| crystal | space group | case | measured | functional | remark | result |
|---|---|---|---|---|---|---|
| RhWO2S2 | Cmmm | - | - | DFT-PBEsol | - | electronic DOS in a window of about ±0.2 eV centered on the Fermi energy 0.521 states/eV per atom |
| MnFe3 | Cmmm | - | - | DFT-PBEsol | - | a 2.777 Å; lattice parameter b 3.944 Å; lattice parameter c 7.960 Å; density 8.473 g/cm^3; average distance from each atom to its closest neighbor 2.412 Å; minimum nearest-neighbour distance 2.412 Å |
| lead monosulfide | - | neutral sulfur-site vacancy (VS) in a sheet, periodic cell with 36 atoms | - | HSEsol | doubtful | ionization potential 3.8 eV |
| VCoSi | Pnma | - | - | DFT-r2SCAN | - | heat of formation -0.6 eV atom⁻¹ |
| V2CoNiSi2 | P-4m2 | neutral cobalt-site vacancy (v_Co), relative to the pure elements, supercell of 24 atoms | - | SevenNet-0 (machine-learned potential) | - | defect formation energy 0.9 eV |
| Pt3Cd | Pm-3m | (111) slab, t_film = 11.5 Å | - | r2SCAN+rVV10 | - | electronic DOS in a window of about ±0.2 eV centered on the Fermi energy 0.947 states/eV per atom |
| InGaAl2O6 | R3 | neutral In vacancy, 40-atom cell, from the pure elements | - | SevenNet-l3i5 (machine-learned potential) | - | defect formation energy 7.2 eV |
| carborundum | I-4m2 | neutral silicon-site vacancy (VSi), 32-atom supercell at +1% equibiaxial strain parallel to (001), Si-rich growth conditions | - | SevenNet-0 (machine-learned potential) | - | defect formation energy 7.8 eV |
| PtNiSi2 | Pmc2_1 | (010) slab, t_film = 22.9 Å | - | DFT-PBE | doubtful: it includes the strain energy of another functional's geometry | surface energy γ 2.0 J m-2 |
| Au3AgIn | P3m1 | neutral gold-site vacancy (VAu) (next to 2 Ag, 6 Au and 3 In), relative to the pure elements, supercell of 30 atoms | - | vdW-DF-C09 | doubtful: it includes the strain energy of another functional's geometry | defect formation energy 1.0 eV |
| WMoSTe3 | Pmc21 | - | - | PBE0@PBE | - | calculated bandgap 1.7 eV |
| TaFeP | Pnma | (001) slab, t_film = 10.3 Å | - | DFT-PBEsol | doubtful | electronic DOS in a window of about ±0.2 eV centered on the Fermi energy 0.813 states/eV per atom |
| ordered Hf0.25Zr0.75O2 | Pmm2 | neutral oxygen-site vacancy (VO) (site 1 of 6), periodic cell with 24 atoms | - | DFT-PBE | - | calculated maximum bandgap in the neighbourhood of the Fermi energy 2.634 eV; calculated energy gap between occupied and unoccupied states 0.964 eV |
| RbCd4As3 | R-3m | selenium incorporated on the arsenic sublattice (SeAs) (8-fold site), 1 out of 12 | - | DFT-PBEsol | - | ΔE_sub -0.3 eV |
| PdNi4 | R-3m | (10-11) slab, t_film = 6.6 Å | - | DFT-PBEsol | - | surface energy γ 2.3 J m-2 |
| Fe4Ni | Fmmm | - | - | EAM (force field) | - | volume 11 Å3/atom |
| InAl2As3 | I-4m2 | (100) slab, t_film = 6.2 Å | - | HSE06@PBE | - | ionization potential 5.5 eV |
| YCI | - | neutral carbon-site vacancy (VC) in a sheet, relative to the pure elements, supercell of 24 atoms | - | SevenNet-l3i5 (machine-learned potential) | - | defect formation energy 0.4 eV |
| lithium aluminum disulfide | R3m | (11-20) slab, t_film = 3.8 Å | - | PBE+D3(BJ) | - | ionization potential 6.7 eV |
| Bi2FeAlO6 | R3 | Ge substituting for Al, 1 in 4 | - | DFT (LDA) | - | total spin magnetic moment of the cell 19 μ_B; max. atomic spin moment ms 3.838 μ_B |
| InGa2Al2Sb5 | R3m | (11-20) slab, t_film = 8.8 Å | - | DFT-r2SCAN | - | ionization potential 4.9 eV |
| CoAl | R-3m | (11-20) surface, 6.8 Å film | - | CHGNet 0.3.0 (machine-learned potential) | - | surface energy γ 1.7 J m-2 |
| VMoCo2Si2 | P-4m2 | neutral vanadium-on-molybdenum antisite, relative to the pure elements, supercell of 24 atoms | - | SevenNet-l3i5 (machine-learned potential) | - | defect formation energy -0.3 eV |
| wurtzite CdTe | P63mc | (10-10) surface, 4.0 Å film | CdTe (P63mc): band gap 1.47 eV (film, UV-Vis absorption) | DFT-PBE | - | calculated bandgap 1.7 eV |
| ordered FeTe1.5S0.5 | Pm | - | - | SevenNet-l3i5 (machine-learned potential) | - | VRH shear modulus G 35.94 GPa; modulus of elasticity (Hill average) 94.62 GPa; highest phonon frequency at q = 0 for the cell used in the calculation 295.8 cm^-1; enthalpy of mixing ΔH_mix from the Pnnm end members FeTe2 and FeS2 70.91 meV per atom; Poisson's ratio (Voigt–Reuss–Hill average) 0.316; vL (polycrystal) 4.242 km s⁻¹ |
| GeSb2S2Te2 | R3m | freestanding sheet, 1-layer-thick film | - | rev-vdW-DF2 | - | average distance from each atom to its closest neighbor 2.801 Å; height difference Δz between the highest and lowest atoms 10.55 Å; a 4.036 Å |
| TaMoN2 | P-3m1 | - | - | PET-OMAD-S (machine-learned potential) | - | volume 10 Å3/atom |
| HfSSe | P3m1 | neutral sulfur-site vacancy (VS), 27-atom supercell at +1% equibiaxial strain parallel to (0001), pure elements as reservoirs | - | DFT-PBE | doubtful: it includes the strain energy of another functional's geometry | defect formation energy 3.8 eV |
| TaW3Si8 | Cmmm | (010) slab, t_film = 11.8 Å | - | PET-MAD-S 1.6 (machine-learned potential) | - | surface energy γ 2.1 J m-2 |
| In2GaTe3 | P-3m1 | iodine incorporated on the tellurium sublattice (ITe) (next to 6 In), 1 out of 12 | - | MACE-MPA-0 (machine-learned potential) | - | ΔE_sub -0.1 eV |
| alpha-gallium mononitride | - | (11-20) slab, t_film = 14.3 Å | - | SevenNet-l3i5 (machine-learned potential) | - | surface energy γ 1.6 J m-2 |
| PbCd4S5 | C2/m | (010) surface, 7.8 Å film | - | LAK | doubtful: it includes the strain energy of another functional's geometry | surface energy γ 0.5 J m-2 |